## rock-salt AgCl (space group Fm-3m), -3% biaxial strain in the (110) plane
GW (G0W0 from PBE) results
theoretical smallest direct gap: 4.387 eV
measured: unstrained AgCl (Fm-3m): smallest direct gap = 5.15 eV (single crystal, direct transition at zone centre)

## ScGaZnO4 (scandium gallium zinc oxide) (space group R3m)
PBE results
theoretical smallest direct gap: 2.505 eV

## Y2InGaO6 (yttrium indium gallium oxide) (space group P-6m2)
PBE results
theoretical smallest direct gap: 2.713 eV

## Y2C2N4O (space group C2/c), biaxially strained by +1% in the (001) plane
HSE06@PBE results
theoretical smallest direct gap: 4.973 eV

## GaAlO3 (gallium aluminum oxide) (space group R3c), uniaxial strain ε = +1% along [1-100]
HSE06 results
theoretical smallest direct gap: 5.803 eV
measured: GaAlO3 (alloy, R-3c): band gap = 6.45 eV (film, XPS energy-loss onset)

## Mg2ZnO3 (space group P-3m1)
r²SCAN+rVV10 results
theoretical smallest direct gap: 2.801 eV

## ThSe2 (thorium diselenide) (space group Pnma)
HSE06 results
theoretical smallest direct gap: 1.347 eV

## Mg2CdZnO4 (magnesium cadmium zinc oxide) (space group P3m1)
PBE0@PBE results
theoretical smallest direct gap: 3.148 eV

## MgZnSe2 (magnesium zinc selenide) (space group Cm)
HSE06@PBE results
theoretical smallest direct gap: 2.962 eV

## TiSn2SSe5 (space group P3m1)
HSE03 results
theoretical smallest direct gap: 0.792 eV

## CaAl2HfO6 (calcium aluminum hafnium oxide) (space group P4/mmm)
HSE06@PBE results
theoretical smallest direct gap: 4.790 eV

## CdPbSSe (space group R3m), +1.6% biaxial strain in the (0001) plane
HSE06 results
theoretical smallest direct gap: 1.324 eV

## HfZrO4 (HZO) (space group Pc)
HSE06@PBE results
theoretical smallest direct gap: 6.268 eV

## Pb4Se3Te (space group P4mm)
r²SCAN+rVV10 results
theoretical smallest direct gap: 0.386 eV

## NaCl-type calcium telluride, under an applied pressure of 0.5 GPa
LDA results
theoretical smallest direct gap: 2.566 eV

## In2AlGaSSe3 (space group P3m1)
PBE+D3(BJ) results
theoretical smallest direct gap: 0.639 eV

## SnSi2Ge3 (space group Imm2), biaxially strained by +1.2% in the (001) plane
GW (G0W0 from PBE) results
theoretical smallest direct gap: 1.080 eV

## WMoS4 (space group P-3m1), +1% biaxial strain in the (0001) plane
GFN1-xTB (tight binding) results
theoretical smallest direct gap: 0.877 eV
measured: unstrained Mo0.5W0.5S2 (alloy, 2H, P63/mmc): smallest direct gap = 1.94 eV (80 K, reflectance spectroscopy)

## CuPt-ordered InGaP2 (space group R3m)
PBE+D3(BJ) results
theoretical smallest direct gap: 0.735 eV
measured: band gap = 1.85 eV (CuPt-ordered, 298 K, ordered alloy, smallest gap observed)

## GeSiO4 (space group Cmmm), +2.4% biaxial strain in the (001) plane, other dimensions held
PBE+SOC results
theoretical smallest direct gap: 2.573 eV

## B2 cesium chloride
HSE06@PBE results
theoretical smallest direct gap: 6.279 eV
measured: band gap = 8.3 eV

## K2SeBr6 (space group Fm-3m), at 1 GPa
GLLB-SC results
theoretical smallest direct gap: 3.114 eV

## NiPSe3 (nickel phosphorus triselenide) (space group R3)
HSE06 results
theoretical smallest direct gap: 2.493 eV
largest spin moment on one atom: 1.444 μB
measured: NiPSe3 (C2/m): optical gap = 1.2 eV

## SnPtS4 (space group P-3m1), +1% biaxial strain in the (0001) plane
PBE+D3(BJ) results
theoretical smallest direct gap: 1.221 eV

## CdI2-type hafnium disulfide, uniaxial ε_[1-100] = +2%, ε⊥ = 0
GW (G0W0 from LDA) results
theoretical smallest direct gap: 2.922 eV

## Zn3S2Se (space group P3m1), biaxially strained by +2.4% in the (0001) plane
HSE06@PBE results
theoretical smallest direct gap: 2.505 eV

## h-boron nitride (space group P6_3/mmc)
WC results
theoretical smallest direct gap: 3.486 eV
measured: BN (hexagonal (h-BN), P63/mmc): smallest direct gap = 6.45 eV (film, doped, 300 K, photocurrent excitation spectroscopy)

## GeSi2O6 (space group C222), biaxially strained by +2.4% in the (100) plane
r²SCAN+SOC results
theoretical smallest direct gap: 5.183 eV

## B2NAs (space group P-4m2)
GFN1-xTB (tight binding) results
theoretical smallest direct gap: 2.281 eV

## SnS, sheet
HSE06@PBE results
theoretical smallest direct gap: 2.091 eV

## Ga3AlN4 (gallium aluminum nitride) (space group R-3m), biaxially strained by -0.75% in the (0001) plane
rVV10 results
theoretical smallest direct gap: 1.355 eV
measured: Ga3AlN4 (alloy, P63mc): band gap = 3.95 eV (film, 106 nm, 300 K, spectroscopic ellipsometry)

## LiSbO2 (space group P4mm)
HSE06@PBE results
remark: doubtful: the step to a band edge, which was taken from another method's bands, may not hold here
theoretical smallest direct gap: 2.132 eV